Simulation summary

Calculations on rutile GeO2 with r²SCAN+U yield a V/N of 9.3 Å^3/atom. Measurements on it find a volume of 9.21 Å³/atom (diffraction). With r²SCAN, we obtain for Ba2BiIrO6 in R-3, no. 148 a V/N of 15.3 Å^3/atom. With r²SCAN+rVV10, we obtain for SrIn4 in I4/mmm, no. 139 a V/N of 28.6 Å^3/atom. Calculations on Th2Au in I4/mcm, no. 140 with r²SCAN+rVV10 yield a V/N of 27.5 Å^3/atom. Experimentally, it has a volume of 27.79 Å³/atom (diffraction). Calculations on BiAsSe3 in Pnma, no. 62 with r²SCAN+D4 yield a V/N of 27.2 Å^3/atom. With r²SCAN, we obtain for TiCuAl2 in P4/mmm, no. 123 a V/N of 14.4 Å^3/atom. Calculations on TbZnGe in P6_3/mmc, no. 194 with r²SCAN yield a V/N of 20.2 Å^3/atom. With r²SCAN, we obtain for Ho3Te2 in Pnma, no. 62 a V/N of 27.8 Å^3/atom. With r²SCAN+rVV10, we obtain for In2GeSe2 in P-3m1, no. 164 a V/N of 28.2 Å^3/atom. Calculations on CdAsS3 in C2/m with r²SCAN+rVV10 yield a V/N of 23.0 Å^3/atom. Calculations on LiPb3 in I4/mmm, no. 139 with r²SCAN yield a V/N of 27.9 Å^3/atom. With r²SCAN, we obtain for PtCu5Al2 in Pbam, no. 55 a V/N of 12.6 Å^3/atom.